Compound & Symmetry & System & observed & Method & Remark & Result \\
\hline
AlGeHSr & No. 156 & +2% biaxial strain in the (0001) plane, other dimensions held & - & HSE06@PBE & - & computed E$_{g}$^dir 1.800 eV \\
BaSi & No. 63 & - & formation enthalpy -100 kJ/mol, or -0.519 eV per atom (give or take 0.03, by Knudsen effusion) & PET-OMAD-S (machine-learned potential) & - & heat of formation -0.5 eV per atom \\
tetragonal YC2 & I4/mmm & - & - & r2SCAN & - & DOS near E$_{F}$ (about ±0.2 eV) 0.248 states/eV per atom; average Fermi velocity 9.540 10⁵ m/s; direction-averaged ω$_{p}$ 6.974 eV; intraband plasma frequency ω$_{p}$ (E ∥ ab) 6.399 eV; Drude ħω_p (c-axis component) 8.001 eV; ρ × λ (directional average) 10.65 10⁻¹⁶ Ω m² \\
β-SnTe & - & - & longitudinal speed of sound 3250 m/s, or 3.25 km/s (ultrasonic pulse echo), transverse speed of sound 1838 m/s, Debye temperature 139 K (high-temperature constant value) & PET-OMAD-S (machine-learned potential) & - & longitudinal sound velocity v$_{l}$ (polycrystalline) 3.312 km s⁻¹; isotropic aggregate V$_{S}$ 1.812 km s⁻¹; Debye temperature from elastic constants 191.5 K \\
antifluorite Rb2Te & Fm-3m & -2% uniaxial strain along [001] & - & HSE06 & - & computed E$_{g}$^dir 2.794 eV \\
Mo$_{2}$PtW & No. 123 & - & - & PET-OMat-S (machine-learned potential) & - & modulus of rigidity (Hill average) 94.80 GPa; VRH Young's modulus 253.3 GPa; elastic stiffness c11 321.7 GPa; elastic stiffness c12 233.1 GPa; elastic stiffness c13 224.7 GPa; elastic stiffness c33 309.4 GPa \\
CNZr$_{3}$ & No. 160 & - & - & PBEsol & without LO-TO splitting & highest optical phonon frequency at Γ 563 cm-1 \\
Al$_{2}$As$_{2}$GaP & No. 8 & - & - & BLYP+D3 & - & mean atomic volume 23 Å3/atom \\
Nb$_{6}$SbSn & No. 200 & - & - & PBE & doubtful: the cell and its end members may not have kept one structure & enthalpy of mixing ΔH$_{mix}$ from the Pm-3n end members Nb$_{3}$Sn and Nb$_{3}$Sb -2.885 meV/atom \\
Nb & - & - & - & LDA & - & DOS near E$_{F}$ (about ±0.2 eV) 1.468 states/eV per atom; average Fermi velocity 5.788 10⁵ m/s \\
Cd$_{2}$STe & No. 166 & - & - & PBEsol & - & Debye temperature from elastic constants 228.5 K \\
B2 AlCo & No. 221 & +0.75% uniaxial strain along [110] & - & PBE & doubtful & average Fermi velocity 2.814 10⁵ m/s \\
brucite H$_{2}$MgO$_{2}$ & - & -0.5% uniaxial strain along [11-20] & unstrained H2MgO2 (P-3m1): volume 8.20 Å³/atom (diffraction) & PBE+rVV10L & - & mean atomic volume 8 Å3/atom \\
nickeline (AsNi) & - & +2% biaxial strain in the (0001) plane & unstrained AsNi (niccolite, P63/mmc): band gap 0 eV (metallic, no gap) & PBEsol & - & computed E$_{gap}$ 0.0 eV \\
Cu2ICl & P-4m2 & - & - & PET-OMAD-S (machine-learned potential) & - & Debye temperature from elastic constants 189.9 K \\
wurtzite AlN & P63mc & -2% biaxial strain in the (0001) plane & unstrained AlN (P63mc): thermal conductivity 285 W/(m K) (295 K), thermal conductivity 180 W/(m K) (substrate ceramic); unstrained AlN (wurtzite, P63mc): thermal conductivity 2.85 W/(cm K) (300 K, highest measured value) & PBEsol & - & lowest zone-centre optic mode frequency (negative when imaginary) 224.5 cm-1; average lattice thermal conductivity at 300 K 363.1 W m-1 K-1; κ$_{L}$ perpendicular to c at 300 K 375.0 W m-1 K-1; κ$_{L}$ along the c axis at 300 K 339.5 W m-1 K-1; κ$_{l}$,avg (300 K, no isotope scattering) 363.7 W m-1 K-1 \\